When the (013) HfZnAl surface (space group Imma, orthorhombic) is calculated with GGA-PBEsol, the E_surf is 1.9 J/m2. When BaMn3O6 (space group C2/m, monoclinic) is calculated with r2SCAN+U (remark: the magnetic order is undecided), the highest magnetic moment on any atom is 3.34 μ_B, the saturation magnetization is 1.09 T, the abs(P(EF)) is 100 % and the energy advantage of parallel spin alignment over the best alternative arrangement is 1 meV per magnetic atom. When the (170) surface of Mg4ZnSe5 (space group Cmc21) is calculated with r2SCAN+rVV10, the E_surf is 0.6 J/m2. We ran the study of a defect in HSE06 (with r2SCAN+rVV10's lattice and size correction) on an Ag interstitial in ZrSnO3 (space group R-3, rhombohedral) and found that its EC − ED (HSE06) is 1.27 eV, its HSE06 acceptor ionisation energy of the defect, measured from the top of the valence band is 1.84 eV and its distance of the deepest charge transition level from the closer band edge, calculated with HSE06 is 1.27 eV. We ran r2SCAN+U+rVV10 on sarcopside-type nickel orthophosphate (space group P21/c, monoclinic) and found that its density ρ is 4.44 g/cm^3 and its energy relative to the most stable decomposition products is -24 meV/atom. When aluminium selenide (Al2Se3) (space group Cc, monoclinic) is calculated with HSE, the net spin moment is 0.0 μB per atom. We ran BEEF-vdW, on RPBE's structures on the (100) Sc3ZnO surface (space group Pm-3m, cubic) and found that its BEEF-vdW hydrogen adsorption energy E_ads is -0.88 eV. We ran r2SCAN+rVV10 on Cs2Th3Te6 (space group C2/m, monoclinic) and found that its density ρ is 6.08 g/cm^3, its energy relative to the most stable decomposition products is 44 meV/atom, its E_coh is 4.64 eV/atom and its total density of states (TDOS) at EF is 0.64 per eV per atom. We ran r2SCAN+rVV10 on kesterite AgCuZnSnS4 and found that its modulus of rigidity is 23 GPa and its elastic modulus is 63 GPa. We ran r2SCAN, for its lowest face on HfNb2C2 (space group Immm, orthorhombic) and found that its E_surf is 2.18 J/m2 and its work function is 3.75 eV. We ran r²SCAN on the (100) CaMgGe surface (space group Pnma, orthorhombic) and found that its E_surf is 0.9 J/m2. When Sn2SiSe6 (space group Ibam, orthorhombic) is calculated with G₀W₀@r2SCAN, before the exciton, the calculated G₀W₀ quasiparticle gap (excitonic effects neglected) is 2.28 eV. When magnesium scandium sulfide (MgSc2S4) (space group Fd-3m, cubic) is calculated with r2SCAN+rVV10, the modulus of rigidity is 29 GPa and the elastic modulus is 76 GPa. When TiCuSi (space group Pnma, orthorhombic) is calculated with r²SCAN, the formation energy per atom is -0.6 eV/atom. When the (100) SrPdF5 surface (space group C2/c, monoclinic) is calculated with HSE06, as a correction to r2SCAN+rVV10, the ionization energy (HSE06) is 8.81 eV and the hybrid-functional (HSE06) electron affinity at the most stable facet is 5.87 eV. We ran r²SCAN on YbPd3B (space group Pm-3m, cubic) and found that its density ρ is 10.70 g/cm^3, its energy relative to the most stable decomposition products is 148 meV/atom, its E_coh is 4.71 eV/atom and its total density of states (TDOS) at EF is 1.55 per eV per atom. We ran r2SCAN+U on Ca3Co16SnO32 (space group R3m) and found that its density ρ is 4.85 g/cm^3 and its energy relative to the most stable decomposition products is 82 meV/atom. When NaCu7P16 (space group P1, triclinic) is calculated with r²SCAN, the formation energy per atom is -0.2 eV/atom. We ran r²SCAN on ordered Hg0.25Cd0.75Te (space group I-42m, tetragonal) and found that its modulus of rigidity is 14 GPa and its elastic modulus is 38 GPa. When a N interstitial in ordered In0.125Ga0.875Sb (space group F-43m, cubic) is calculated with r2SCAN+rVV10, the interstitial nitrogen binding energy is -2.78 eV, the volume change on inserting one N atom is 23.3 Å^3 and the ΔM_tot of the cell on adding one N atom is 0.00 μ_B. We ran r²SCAN on enargite-type copper selenophosphate and found that its calculated minimum direct band gap is 0.34 eV. In experiments on it, the band gap is 1.35 eV (optical band gap). We ran HSE on copper magnesium tin sulfide (Cu2MgSnS4) (space group I-42m, tetragonal) and found that its calculated E_gap is 1.5 eV. Measurements on it find a band gap of 1.6 eV. We ran r²SCAN on a Li interstitial in SmPt4Al6 (space group P-6m2, hexagonal) (remark: 4f moments left out) and found that its interstitial lithium binding energy is -1.44 eV, its voltage on addition of one Li atom is -1.44 V, its volume change on inserting one Li atom is 8.4 Å^3 and its ΔM_tot of the cell on adding one Li atom is 0.00 μ_B. We ran HSE on Ca8La8Co7PdNb8O48 (space group P1, triclinic) and found that its density ρ is 5.77 g/cm^3 and its energy relative to the most stable decomposition products is 22 meV/atom.